{"formula": "ordered Ge0.5Si3.5C", "sg": "Cm", "case": "constrained to the SnSi7C2 lattice", "xc": "r2SCAN", "remark": "doubtful: the gap is so narrow that the bands may be crossed or inverted", "theoretical E_gap [eV]": 0.08}
{"formula": "Mo4Cr3WMn4Al4", "sg": "P-43m", "xc": "PBEsol", "cell volume per atom [A^3/atom]": 13.1}
{"formula": "yttrium tantalate", "sg": "P-4m2", "case": "at 7.5 gigapascals", "xc": "r2SCAN", "harmonic average of the effective mass of holes over crystal directions [m_0]": 1.369}
{"formula": "Al6NiTi", "sg": "C2", "xc": "HSE06", "density of states N(E) averaged over approximately EF ± 0.4 eV [states/eV per atom]": 0.297}
{"formula": "W3VHf2", "sg": "P4/mmm", "xc": "PBEsol", "remark": "without LO-TO splitting", "highest-frequency Γ mode without LO–TO splitting [1/cm]": 272}
{"formula": "NbVO4", "sg": "P-421m", "xc": "PBEsol", "cell volume per atom [A^3/atom]": 10.8}
{"formula": "GdPdGe", "sg": "P-62m", "xc": "r2SCAN", "lowest zone-center optical phonon frequency (negative if imaginary) [1/cm]": 82.09}
{"formula": "K2CdSnCl6", "sg": "R3", "xc": "r2SCAN", "theoretical E_gap [eV]": 2.65}
{"formula": "Cd3S2Se", "sg": "R3m", "xc": "Stillinger-Weber (force field)", "Hill shear modulus [GPa]": 37.72, "E_VRH [GPa]": 93.13, "second-order elastic constant C11 [GPa]": 110.9, "second-order elastic constant C12 [GPa]": 34.42, "second-order elastic constant C13 [GPa]": 30.11, "second-order elastic constant C33 [GPa]": 115.2}
{"formula": "SnAu", "sg": "P21/m", "xc": "rMS-RPBEl", "density of states N(E) averaged over approximately EF ± 0.2 eV [states/eV per atom]": 0.404, "average electron speed at the Fermi level [10⁵ m/s]": 9.893}
{"formula": "Cu2Na2Rb2SbP", "sg": "Pm", "xc": "PBEsol", "lattice parameter along the a axis [Å]": 5.622, "b [Å]": 5.441, "unit-cell parameter c [Å]": 7.245, "mass density [g/cm3]": 3.965, "mean nearest-neighbour (NN) spacing [Å]": 2.741, "β angle of the conventional unit cell [degrees]": 110.1}
{"formula": "arsenic triselenide", "sg": "C2/m", "measured": "As2Se3 (phase not stated): smallest direct gap 2.0 eV (single crystal, 300 K, optical absorption)", "xc": "PBE0", "theoretical minimum direct band gap [eV]": 1.621}
{"formula": "carbon diselenide", "sg": "Pa-3", "case": "at 6 gigapascals", "xc": "mBJ", "theoretical E_gap [eV]": 1.90}
{"formula": "Bi6O8S", "sg": "R-3", "xc": "WC", "theoretical E_gap [eV]": 1.87}
{"formula": "Al2YScN4", "sg": "Cmmm", "case": "at 6 gigapascals", "xc": "HSE06", "cell volume per atom [A^3/atom]": 10.6}
{"formula": "lithium aluminate", "sg": "I-42d", "measured": "LiAlO2 (P41212): formation enthalpy -1190 kJ/mol (298 K, Kubaschewski's thermochemical tables)", "xc": "PBEsol", "E_f [eV/atom]": -2.75}